DFT results

crystal	symmetry	system	measured	method	remark	result
ZnCuIrMg₃Y₃	P6̄	-	-	DFT (r2SCAN)	-	zz component of the Ir electric-field-gradient tensor in its principal axis system 27.9 ×10²¹ V/m²; η_Q(Ir) 0.00; abs(C_Q) for Ir 551 MHz; highest nuclear quadrupole resonance frequency of iridium 276 MHz
CsTeF₆	R3̄m	-	-	hybrid DFT (HSE06)	-	calculated smallest direct band-gap energy E_g,dir 1.81 eV; calculated band gap in the presence of spin-orbit coupling 1.61 eV
Ga₄SiO₈	C2/m	Cl incorporated on the O sublattice, on the 4i (0.35, 0, 0.54) site	-	r2SCAN with HSE06 band edges	-	transition level ε(0/−1) measured down from the CBM 0.42 eV
Dy2Zn(SO4)2(TeO3)2	P-1	at 300 K	-	DFT (r2SCAN)	-	κ_L along a 2.5 W/(m·K); LTC along the b-axis 1.8 W/(m·K); lattice thermal conductivity κ_l in the c direction 1.8 W/(m·K)
Bi2Cu2O2TeSe	P4mm	-	-	r2SCAN with spin–orbit coupling	The undoped crystal's own electrons and holes change the coefficient by 10 μV/K or more up to 10²⁰ per cm³ at 300 K, up to 10²⁰ at 600 K and up to 10²¹ at 900 K, and the second set's often at heavier doping and lower temperature too. Those values, of which some even have their sign reversed, hang on the gap, and on giving electrons and holes the same relaxation time. r2SCAN can close a real gap. HSE06 gives these bands a gap of 0.24 eV	S_c (undoped, 600 K) 6 uV/K
LaPb₃(100)/Bi₄Ge₃O₁₂(100) interface	-	-	-	r2SCAN+rVV10 with HSE06 band edges	this method failed a lab check: a barrier's change between two metals on one substrate	Schottky barrier Φ_n 0.89 eV
BaBF₁₀P	P6̄2m	positive charge carriers (holes)	-	HSE06 with spin–orbit coupling	The holes are so heavy that they may hop rather than move in bands, which the calculation assumes	maximum S²σ/τ at 300 K 2.8 ×10¹⁰ W/(m K² s); maximum S²σ/τ at 600 K 2.6 ×10¹⁰ W/(m K² s)
Al₃YN₄	Cm	-	-	DFT (r2SCAN)	signs depend on the cell's orientation	linear electro-optic coefficient r62 0.30 pm/V; linear electro-optic coefficient r21 0.27 pm/V; linear electro-optic coefficient r13 -0.17 pm/V; linear electro-optic coefficient r51 -0.04 pm/V
AuNbB	Cmcm	197Au nuclear gamma resonance (NGR) spectrum	-	DFT (r2SCAN)	-	quadrupole splitting ΔE_Q of Au -0.33 mm/s; zz component of the Au electric-field-gradient tensor in its principal axis system -3.00 ×10²¹ V/m²; η_Q(Au) 0.41
AuTi₂Zr	Ama2	-	-	DFT (r2SCAN)	-	abs(C_Q) for Au 19.3 MHz; highest nuclear quadrupole resonance frequency of gold 10.1 MHz
V₂CaO₄	C222₁	-	V2CaO4 (Pnma): Néel temperature 66 K (single crystal, as-grown, Ca-deficient (Ca content 0.99), at 1 T, magnetic susceptibility), Curie-Weiss temperature -418 K (from the magnetic susceptibility, on a single crystal)	DFT (r2SCAN)	-	Néel temperature 234 K; asymptotic Curie temperature -45 K; maximum magnon velocity v_max 29 km/s; slowest spin-wave velocity v_sw 4.4 km/s
UO₂Cl₂	Pnma	-	-	DFT (r2SCAN)	-	effective mass of the hole polaron 2.7 m_e